- BaS₂ (C2/c), +3% (001) biaxial strain: GGA-PBEsol a-axis length 9.376 Å, cell length b 4.838 Å, unit-cell parameter c 8.803 Å, calculated density 3.842 g/cc, average nearest-neighbor distance 2.451 Å, d_min(Ba–first shell) 3.125 Å; vs lab value: BaS2 (C2/c): a = 9.299, b = 4.736, c = 8.993 Å (diffraction, on the paper's own axes); unstrained BaS2 (YbS2 type, C2/c): density = 3.84 g/cm³ (single crystal, X-ray density, X-ray diffraction)